With r²SCAN+rVV10, we obtain for orthorhombic ZnGaAsS (Pmn2_1) a V/N of 20.9 A^3/atom.
With DFT-r2SCAN, we obtain for Ca3P2 (P-3m1) a V/N of 26.5 A^3/atom.
Calculations on Ti3MoIr2 (Cmmm) with DFT-r2SCAN yield a V/N of 15.0 A^3/atom.
With r²SCAN+rVV10, we obtain for orthorhombic ordered Mg0.5Hg0.5S (Pmn2_1) a V/N of 23.9 A^3/atom.
With DFT-r2SCAN, we obtain for cubic KNi4Sb12 (Im-3) a V/N of 23.5 A^3/atom.
With r²SCAN+U, we obtain for tetragonal FeVSbO6 (P4_2nm) a V/N of 10.6 A^3/atom.
Calculations on rhombohedral HgSbAs (R3m) with rev-vdW-DF2 yield a V/N of 29.6 A^3/atom.
Calculations on olivine-type Ca2SnS4 with r²SCAN+rVV10 yield a V/N of 26.4 A^3/atom.
Calculations on triclinic Li8Fe4O11 (P1) with DFT-r2SCAN yield a V/N of 9.1 A^3/atom.
With DFT-r2SCAN, we obtain for tetragonal RuTaO4 (I4_1md) a V/N of 11.2 A^3/atom.
In experiments on MgTe6O13 (R-3), the volume is 14.15 Å³/atom (295 K, diffraction). Calculations on rhombohedral MgTe6O13 (R-3) with DFT-r2SCAN yield a V/N of 14.4 A^3/atom.
With DFT-r2SCAN, we obtain for Ta4Fe3Os (Pmmm) (no spin) a V/N of 14.5 A^3/atom.
With DFT-r2SCAN, we obtain for Sc4GaTe3 (P2/c) a V/N of 24.7 A^3/atom.
With r²SCAN+rVV10, we obtain for tetragonal ordered Mg0.5Hg0.5PbAs2 (I-4) a V/N of 29.2 A^3/atom.
With r²SCAN+rVV10, we obtain for tetragonal AgIn3As2S2 (P-4m2) a V/N of 26.1 A^3/atom.
Experimentally, CoAs (Pnma) has a volume of 13.52 Å³/atom (diffraction). Calculations on MnP-type cobalt monoarsenide with DFT-r2SCAN yield a V/N of 13.2 A^3/atom.
In experiments on LiNbO3 (R3c), the volume is 10.62 Å³/atom (300 K, diffraction). Calculations on ferroelectric lithium metaniobate with DFT-HSE06 yield a V/N of 10.5 A^3/atom.
Calculations on rhombohedral ZnCoF6 (R-3) with DFT-r2SCAN yield a V/N of 12.0 A^3/atom.
Calculations on orthorhombic Ca4Sn3O10 (Cmce) with r²SCANh yield a V/N of 14.4 A^3/atom.
With DFT-r2SCAN, we obtain for orthorhombic Hf2ZrSi2 (Pmc2_1) a V/N of 18.2 A^3/atom.
With DFT-r2SCAN, we obtain for tetragonal CaPd5Ga2 (I4/mmm) (treated as non-magnetic) a V/N of 15.9 A^3/atom.
With DFT-r2SCAN, we obtain for rhombohedral Ca2NiSi (R3m) a V/N of 26.4 A^3/atom.
In the lab, BaAs2 (Pc) shows a volume of 28.99 Å³/atom (diffraction). With r²SCAN+rVV10, we obtain for monoclinic BaAs2 (Pc) a V/N of 29.4 A^3/atom.
Calculations on tetragonal PdCu3Au4 (P4/mmm) with DFT-r2SCAN yield a V/N of 14.9 A^3/atom.